DFT results

Sb2Se3 (C2/c), under an applied pressure of 2 GPa
functional: PBE+D3(BJ)
average volume per atom: 24.9 A^3/atom
measured: Sb2Se3 (Pnma) at ambient pressure: volume = 27.09 Å³/atom (diffraction)

PdAu6CoIn2 (P3m1)
functional: PBE
remark: not the ground state
average volume per atom: 20.0 A^3/atom

ordered Ga0.75Al0.25As (P3m1)
functional: SevenNet-0+D3(BJ) (machine-learned potential)
average volume per atom: 22.9 A^3/atom

Y3AlIn2N6 (P31m)
functional: PET-OMat-S (machine-learned potential)
average volume per atom: 16.1 A^3/atom

BaPbTi2O6 (Pmm2)
functional: MACE-MPA-0 (machine-learned potential)
average volume per atom: 14.1 A^3/atom

Ge6SiC5 (Cm)
functional: r²SCAN
average volume per atom: 13.3 A^3/atom

Nb2Mo2CN3 (P2/m), -1% uniaxial strain along [010]
functional: PBEsol
average volume per atom: 10.2 A^3/atom

BiRuO3 (R3c), -4.5% uniaxial strain along [0001]
functional: PBEsol
average volume per atom: 11.5 A^3/atom

YPtBi (F-43m)
functional: LDA
average volume per atom: 24.1 A^3/atom

CoPd (R-3m), +0.75% strain applied along the [0001] axis
functional: MEAM (force field)
average volume per atom: 13.2 A^3/atom

Mo2S3Se (Imm2), +1.5% biaxial strain in the (001) plane
functional: GFN1-xTB (tight binding)
remark: doubtful: it relaxed to a cell whose proportions differ from the given one's by over 8%
average volume per atom: 18.9 A^3/atom

gamma-InSe (R3m), at 3 GPa
functional: r2SCAN+D3(BJ)
average volume per atom: 27.2 A^3/atom

tetragonal ZrO2, under an applied pressure of 7.5 GPa
functional: PW91
average volume per atom: 11.1 A^3/atom
measured: ZrO2 (P42/nmc) at ambient pressure: volume = 11.13 Å³/atom (diffraction)

Y2InGaO6 (P-6m2)
functional: PBE
average volume per atom: 13.6 A^3/atom

MgCuSe2 (P3m1)
functional: PET-MAD-S 1.6 (machine-learned potential)
average volume per atom: 23.3 A^3/atom

Cs4GaNbBr12 (R-3m), -0.5% strain applied along the [1-100] axis
functional: PBE
average volume per atom: 39.2 A^3/atom